At the PBEsol+D3(BJ) level, tetragonal AuGaSe2 in P-4m2 (remark: without LO-TO splitting) shows a maximum zone-center phonon frequency (no LO-TO splitting) of 262 cm^-1.

At the HSE06 level, tetragonal ZrIn2Ga in I4/mmm (remark: without LO-TO splitting) shows a maximum zone-center phonon frequency (no LO-TO splitting) of 194 cm^-1.

At the PBEsol level, orthorhombic Sc3GeSe2 in Immm (-1.5% [100] uniaxial strain) (remark: without LO-TO splitting) shows a maximum zone-center phonon frequency (no LO-TO splitting) of 267 cm^-1.

According to r2SCAN, tetragonal MgHgSe2 in P-4m2 (remark: without LO-TO splitting) has a maximum zone-center phonon frequency (no LO-TO splitting) of 281 cm^-1.

At the rev-vdW-DF2 level, cubic TiRu2Ge in Fm-3m (remark: without LO-TO splitting) shows a maximum zone-center phonon frequency (no LO-TO splitting) of 242 cm^-1.

According to rVV10, orthorhombic BSeCl in Amm2 (+2% [010] uniaxial strain, lateral dimensions fixed) (remark: without LO-TO splitting) has a maximum zone-center phonon frequency (no LO-TO splitting) of 945 cm^-1.

According to HISS, VRuCu2 in P4/mmm (remark: without LO-TO splitting) has a maximum zone-center phonon frequency (no LO-TO splitting) of 272 cm^-1.

According to optB88-vdW, monoclinic MgPb2SnSe4 in C2/m (external pressure of 3 GPa) (remark: without LO-TO splitting) has a maximum zone-center phonon frequency (no LO-TO splitting) of 219 cm^-1.

According to PBEsol, orthorhombic WTa5C6 in C222 (remark: without LO-TO splitting) has a maximum zone-center phonon frequency (no LO-TO splitting) of 738 cm^-1.

According to r2SCAN, scheelite-type YVO4 in I4_1/a (-1% [001] uniaxial strain) (remark: without LO-TO splitting) has a maximum zone-center phonon frequency (no LO-TO splitting) of 849 cm^-1. Measurements on unstrained YVO4 (I41/a) find a highest zone-centre phonon of 829.4 cm⁻¹ (Raman scattering).

At the PBEsol level, tetragonal NbTi2AlB in P4/mmm (lattice parameters set to HfTi2AlB values) (remark: without LO-TO splitting) shows a maximum zone-center phonon frequency (no LO-TO splitting) of 708 cm^-1.

According to r2SCAN, monoclinic Pb6Se5Te in C2/m (remark: without LO-TO splitting) has a maximum zone-center phonon frequency (no LO-TO splitting) of 137 cm^-1.